Simulation summary

Pb3ZrTi2O9 (Pmm2), +2% biaxial strain in the (100) plane, other dimensions held
functional: r2SCAN
remark: doubtful
electron effective mass m*: 1.34 m_0

SbGaSe2Te (Pm), +4.5% uniaxial strain along [100]
functional: LDA
density of electronic states g(E) within roughly 0.2 eV on either side of the Fermi level: 0.291 states/eV per atom

Ba2ZnMoO6 (Fm-3m)
functional: r2SCAN
average volume per atom: 13.3 Å³/atom

VS2 (vanadium disulfide), two-dimensional (2D) nanosheet, at the lattice parameters of MoS2
functional: PBE
electron affinity (EA): 5.89 eV

Na3SI (R3m)
functional: PBEsol+D3
average volume per atom: 28.6 Å³/atom

Cs2AgScCl6 (P4/mmm), (001) plane strained biaxially by +1.5%
functional: PBEsol
lattice parameter a: 5.178 Å
lattice parameter c: 10.78 Å
density: 3.628 g/cc
average distance from each atom to its closest neighbor: 2.705 Å
shortest Sc nearest-neighbour distance: 2.389 Å
longest center-to-vertex distance in the Sc coordination polyhedron: 2.589 Å

TaWSSe3 (P3m1)
functional: PBE+D3(BJ)
density of electronic states g(E) within roughly 0.2 eV on either side of the Fermi level: 0.434 states/eV per atom

PbSn (I-4m2), P = 2 GPa
functional: PET-OMat-S (machine-learned potential)
average volume per atom: 29.7 Å³/atom

K3HI2 (P4/mmm), at the lattice parameters of Rb3HI2
functional: PBE+D3(BJ)
electron effective mass m*: 0.47 m_0

MnFePd3Co3 (P2/m)
functional: PBEsol
avg. NN distance at the Co site (12 neighbors): 2.601 Å

MoSSe (P-3m1)
functional: GW (G₀W₀@PBE)
remark: doubtful
calculated minimum vertical band gap: 2.013 eV

low quartz (silica)
functional: rigid-ion Morse (force field)
polycrystalline shear modulus in the Voigt-Reuss-Hill approximation: 40.80 GPa
aggregate Young's modulus Y (VRH): 90.16 GPa
single-crystal elastic constant C11: 86.70 GPa
single-crystal elastic constant C12: 8.78 GPa
single-crystal elastic constant C13: 11.76 GPa
single-crystal elastic constant C33: 106.3 GPa
measured: shear modulus = 44.1 GPa (single crystal, Hill average of measured single-crystal constants), Young's modulus = 76 GPa (quartz, single crystal, whisker, along whisker axis), C11 = 86.8 GPa (α-quartz, single crystal, 293 K, ultrasonic), C12 = 7.09 GPa (α quartz, single crystal), C13 = 11.91 GPa (alpha quartz, single crystal), C33 = 107.2 GPa (alpha quartz, single crystal)